Calculated properties

trigonal Bi2Mg2Ca (space group P-3m1) / DFT-PBEsol / volume: 29.5 Å3/atom; vs lab value: volume 29.57 Å³/atom (173 K, diffraction)
monoclinic ordered LaAl0.25Ga0.75 (space group Cm) / DFT-r2SCAN / volume: 28.5 Å3/atom
orthorhombic ordered Sr3Si0.5Ge0.5O (space group Imm2), at 2 GPa / DFT-r2SCAN / volume: 24.7 Å3/atom
tetragonal ordered CoGa0.5Al0.5 (space group P4/mmm) / vdW-DF-cx / volume: 11.4 Å3/atom
tetragonal Tl2In (space group I4/mmm) / DFT-HSE06 / volume: 29.1 Å3/atom
tetragonal CuLi2AsS4 (space group I-42m) / SCAN+rVV10 / volume: 18.9 Å3/atom
hcp Rh (space group P63/mmc) / DFT-PBEsol / volume: 13.6 Å3/atom; vs lab value: Rh (Fm-3m): volume 13.75 Å³/atom (diffraction)
WVC2 (space group Amm2) / PET-OMat-S (machine-learned potential) / volume: 9.9 Å3/atom
rhombohedral silver tantalate (space group R-3) / r2SCAN+D3(BJ) / volume: 13.4 Å3/atom; vs lab value: AgTaO3 (R3c): volume 12.10 Å³/atom (diffraction)
orthorhombic ordered In0.5Ga0.5As0.25P0.75 (space group Pmm2) / N12 / volume: 23.0 Å3/atom
tetragonal In3LiBa (space group I-4m2) / DFT-PBEsol / volume: 27.9 Å3/atom
trigonal GaNaS2 (space group P-3m1) / DFT-PBEsol / volume: 18.4 Å3/atom
tetragonal Co3V2 (space group I4/mmm) / DFT-PBEsol / volume: 11.1 Å3/atom
tetragonal AlSc2CaO (space group P4/mmm) / SevenNet-0 (machine-learned potential) / volume: 18.6 Å3/atom
rhombohedral NbLi2PO6 (space group R-3) / optPBE-vdW / volume: 9.1 Å3/atom
SrRh2As2 (space group I4/mmm) / DFT-HSE06 / volume: 19.7 Å3/atom